DFT (PBEsol) predicts that a neutral N vacancy (site 4 of 8) in InGaAl6N8 (space group Pm) (32-atom cell) (remark: doubtful) has a total spin moment ms of the cell of 0.487 Bohr magnetons and a largest on-site spin moment of 0.051 Bohr magnetons.

r2SCAN meta-GGA gives ordered Sn0.125Si0.375Ge0.5 (space group I-42m) a lattice constant a of 5.685 angstrom and a cell length c of 11.35 angstrom.

PBE+D3(BJ) predicts that an O-on-N substitution (site 2 of 2) in beta-Si3N4 (3.12% O-doped) (remark: doubtful) has a total spin moment ms of the cell of 0.000 Bohr magnetons and a largest on-site spin moment of 0.000 Bohr magnetons.

rigid-ion Morse (force field) gives TiSiO4(010) surface (space group Cmmm) (slab thickness = 6.4 Å) a surface energy per unit area of 1.53 J/m^2.

In the lab, bulk KSbS2 (C2/c) shows a band gap of 1.67 eV (polycrystal, 300 K, database entry flagged as not calculated). DFT (PBE) gives KSbS2(001) surface (space group C2/c) (slab thickness = 8.9 Å) a computed smallest direct gap of 1.466 eV.

PET-MAD-S 1.6 (machine-learned potential) predicts that a P-on-Te substitution in 1T-TiTe2 (site fraction 1/18) (remark: doubtful: it includes the strain energy of another functional's geometry) has a substitution energy E_sub of 0.63 eV.

r2SCAN+rVV10 predicts that H4FeMnO4 (space group P2/m) (remark: not the ground state) has a magnetic moment of 0.90 μ_B/atom.

HSE06@PBE gives Na2S(110) surface (space group Fm-3m) (slab thickness = 20.3 Å) an electron affinity (EA) of 2.00 eV.

DFT (PBE) predicts that rock-salt InN(001) surface (space group Fm-3m) (slab thickness = 7.0 Å) (remark: doubtful: it includes the strain energy of another functional's geometry) has a surface energy per unit area of 0.70 J/m^2.

PBE+D3(BJ) predicts that a slab cut parallel to the (11-20) plane of ordered Cd0.5Zn0.5S (film thickness ~8 Å, plane indexed on the ordered lattice, Te replacing the outermost S atoms) has a computed Eg of 2.38 eV.

DFT (PBEsol) predicts that a (110) film of InAs (about 11 Å thick) has a computed Eg of 0.64 eV.

r2SCAN meta-GGA gives D024 Pd3Th an average DOS within approximately ±0.4 eV of the Fermi level of 0.213 states/eV per atom.

PBE+D4 predicts that the (11-20) surface of MgCdTe2 (space group P3m1) (6.9 Å film) has a computed Eg of 2.23 eV.

In the lab, NiK2F4 (NiK2F4 type, I4/mmm) shows an ordered moment of 2 μB (for Ni). DFT-LDA gives NiK2F4 (space group Fmmm) a largest on-site spin moment of 1.510 Bohr magnetons.

DFT (PBEsol) gives ordered Zr0.5Ti0.5O2(001) surface (space group P2/c) (slab thickness = 7.6 Å) an ionisation energy of 6.18 eV.

When Co (cubic close-packed (fcc), nanocrystalline, Fm-3m) is measured, the ordered moment is 1.8 μB (film, 21.6 nm, for Co, 300 K, SQUID magnetometry). DFT (PBEsol) predicts that fcc Co has an average DOS within approximately ±0.4 eV of the Fermi level of 1.152 states/eV per atom, a spin polarization ratio near the Fermi energy of -65.48 % and a largest on-site spin moment of 1.693 Bohr magnetons.

DFT (PBEsol) predicts that SnAl3(100) surface (space group I4/mmm) (slab thickness = 8.5 Å) has an average DOS within approximately ±0.2 eV of the Fermi level of 0.503 states/eV per atom.

r2SCAN meta-GGA gives a Ga-on-Zn substitution in Zn4RbAs3 (space group P4/mmm) (25% Ga-doped) a doped-site bond distance d_avg, averaged over the 4 nearest neighbours of 2.573 angstrom and an atomic volume change ΔΩ/Ω0 of 3.983 %.

AM05 gives Cu2SrO3(100) surface (space group Pmmn) (slab thickness = 3.9 Å) (remark: doubtful) an average DOS within approximately ±0.2 eV of the Fermi level of 0.504 states/eV per atom.

HSE06@PBE gives Ga3P2As (space group Imm2) a computed smallest direct gap of 1.900 eV.

Experiment gives NiP2 (C2/c) a volume of 14.50 Å³/atom (diffraction). r2SCAN meta-GGA gives monoclinic NiP2 a volume of 14.6 Å3/atom.

DFT (PBEsol) predicts that ordered In0.5Al0.25Ga0.25P0.5As0.5 (space group Fmm2) has a computed Eg of 0.68 eV.

PET-MAD-S 1.6 (machine-learned potential) gives HfTiCN(11-20) surface (space group R3m) (slab thickness = 7.9 Å) a surface energy per unit area of 3.55 J/m^2.

Experiment gives bulk SrS (Fm-3m) a band gap of 4.1 eV. HSE06@PBE gives rock-salt SrS(110) surface (space group Fm-3m) (slab thickness = 4.2 Å) a computed Eg of 3.55 eV.

AM05 gives the (11-20) surface of Sn4GeSeTe4 (space group R3m) (4.3 Å film) (remark: doubtful: it includes the strain energy of another functional's geometry) a surface energy per unit area of 0.21 J/m^2.

TPSS predicts that ordered Mg0.25Zn0.75S0.75Se0.25 (space group Cm) has a computed Eg of 2.22 eV.

rVV10 gives a neutral As vacancy in PbAs2Se2Te2 (space group R-3m) (cell size N_atoms = 28) a mean outward relaxation of the nearest neighbours around the defect of 0.008 angstrom and a displacement d_max of the most displaced host atom of 0.308 angstrom.

DFT (PBE) gives a slab cut parallel to the (110) plane of FeNi (roughly 10 Å in thickness, outermost Fe sites occupied by Ru) an average DOS within approximately ±0.2 eV of the Fermi level of 1.138 states/eV per atom, a spin polarization ratio near the Fermi energy of 5.07 % and a largest on-site spin moment of 2.539 Bohr magnetons.

PET-OMat-S (machine-learned potential) gives a neutral N vacancy (site 5 of 6) in In2Sc3YN6 (space group Pmm2) (24-atom supercell, elemental reference states) a formation energy E_f of 2.08 eV.

Experiment gives Zn (P63/mmc) a = 2.65, c = 4.93 Å (hcp) and a density of 7.14 g/cm³ (hexagonal close-packed). DFT (PBE) gives hcp Zn (space group P63/mmc) a lattice constant a of 2.656 angstrom, a cell length c of 4.902 angstrom, a density of 7.249 g/cm^3, a nearest-neighbor distance averaged over all atoms of 2.656 angstrom and a shortest interatomic contact of 2.656 angstrom.

PBE+U gives TiGeSi2N4O2 (space group P1) (remark: doubtful) a hole effective mass (harmonic mean over directions) of 1.786 m_0.

r2SCAN+D3(BJ)-ATM gives ordered Ga0.6Al0.4P0.8As0.2(11-20) surface (space group R3m) (slab thickness = 3.9 Å) a computed Eg of 2.27 eV.